r²SCAN predicts that ordered P2Se2.75S0.25 in P1, No. 1 (remark: doubtful: it includes the strain energy of another functional's geometry) has an E_form of -0.08 eV per atom.
r²SCAN predicts that SrCF in C2/m, No. 12 (-4.5% biaxial strain in the (001) plane) has an average electron effective mass of 0.86 m_e.
BEEF-vdW gives Hf2IrRhCo2Ga2 in P-4m2 a net spin moment of 0.25 μB/atom.
MACE-MPA-0 (machine-learned potential) predicts that Sc2AlSb in Cmcm, No. 63 has an arithmetic mean of the Voigt and Reuss shear moduli of 32.59 GPa, a Young's modulus (Voigt–Reuss–Hill average) of 82.73 GPa, a Poisson's ratio (Voigt–Reuss–Hill average) of 0.270, an isotropic aggregate VP of 4.977 km/s, a polycrystalline shear wave velocity of 2.796 km/s and a Debye temperature ΘD from the average sound velocity of 322.2 K.
SevenNet-0 (machine-learned potential) gives La2AgP2O in C2/m, No. 12 an arithmetic mean of the Voigt and Reuss shear moduli of 27.67 GPa, a Young's modulus (Voigt–Reuss–Hill average) of 74.34 GPa, a Poisson's ratio (Voigt–Reuss–Hill average) of 0.344, an isotropic aggregate VP of 4.401 km/s, a polycrystalline shear wave velocity of 2.149 km/s and a Debye temperature ΘD from the average sound velocity of 258.8 K.
PET-OMAD-S (machine-learned potential) predicts that Zr3InN in Pm-3m, No. 221 has an E_form of -1.02 eV per atom.
PET-MAD-S 1.6 (machine-learned potential) gives Ir4CuZnGa2 in P4/mmm, No. 123 an elastic stiffness constant C44 of 105.2 GPa, a Poisson's ratio (Voigt–Reuss–Hill average) of 0.319, an isotropic aggregate VP of 4.720 km/s, a polycrystalline shear wave velocity of 2.435 km/s and a Debye temperature ΘD from the average sound velocity of 341.5 K.
PET-OMAD-S (machine-learned potential) gives Zr2Ta2NbCo in C2/m, No. 12 (-1% uniaxial strain along [001]) a strain energy of 0.615 meV per atom and a stress along the uniaxial loading direction (positive for tension) of -1.083 GPa.
PET-OMat-S (machine-learned potential) predicts that V2Ir3Zn in P4/mmm, No. 123 has a volume of 14.0 Å³ per atom.
MACE-MPA-0 (machine-learned potential) predicts that dilithium peroxide in P63/mmc, No. 194 (started as wurtzite) has a volume of 10.1 Å³ per atom.
r2SCAN+SOC gives VPt4Si5 in P3m1, No. 156 (+2.4% biaxial strain in the (0001) plane, other dimensions held) a DOS within ~0.2 eV of EF of 0.352 states/eV per atom, a strain energy of 21.15 meV per atom and an average in-plane normal stress (+ tensile, − compressive) of 8.314 GPa.
r²SCAN predicts that Mo12IrRh3 in Fm-3, No. 202 has a DOS within ~0.4 eV of EF of 1.109 states/eV per atom.
GGA-PBEsol gives MgAg2SiS2TeSe in Cc, No. 9 a median optical excitation energy of 3.348 eV.
r²SCAN predicts that copper niobium selenide in I-42m, No. 121 has a lattice parameter a of 5.604 Å, a unit cell dimension c of 11.10 Å, a ρ of 5.710 g/cm^3 and an average nearest-neighbor distance ⟨dNN⟩ of 2.413 Å.
Experiment gives unstrained MgCu2SiS4 (Pmn21) a band gap of 3.2 eV (powder, UV/Vis/NIR diffuse reflectance). HSE gives wurtzite-stannite MgCu2SiS4 (+0.75% biaxial strain in the (100) plane) a calculated Eg of 3.07 eV.
GGA-PBEsol gives Ba2CoB2O6 in R-3m a spin polarization P close to the Fermi level of -99.84 % and a largest atomic spin magnetic moment of 2.574 μB.
r2SCAN+SOC predicts that Y2GaAl4Si in Amm2, No. 38 (+1.5% biaxial strain in the (001) plane, other dimensions held) has a DOS within ~0.2 eV of EF of 0.231 states/eV per atom.
r²SCAN gives Tl2NbO3F in I4mm, No. 107 (-1.5% uniaxial strain along [100], other dimensions held) (remark: doubtful) an average electron effective mass of 0.48 m_e.
r²SCAN predicts that Ir2NiSn in P4/mmm, No. 123 has a lattice parameter a of 3.957 Å, a unit cell dimension c of 3.732 Å, a ρ of 15.96 g/cm^3 and an average nearest-neighbor distance ⟨dNN⟩ of 2.720 Å.
rVV10 gives C24H15F6O8BiS8 in P-1, No. 2 a lowest optical-branch frequency at the BZ center (negative for an imaginary mode) of -1031 cm-1.
vdW-DF-cx gives Sc6In2N in Fm-3m, No. 225 a volume of 19.7 Å³ per atom.
PET-OMat-S (machine-learned potential) predicts that TiCrAl6 in P4/mmm, No. 123 has an E_form of -0.27 eV per atom.
LDA predicts that Au2HgSiSTe3 in Cm, No. 8 (remark: doubtful: the gap is so narrow that the bands may be crossed or inverted) has a calculated lowest direct bandgap of 0.213 eV.
PET-OMat-S (machine-learned potential) predicts that Li2HgSiS2Se2 in Aem2 has a bulk modulus B0 of 34 GPa.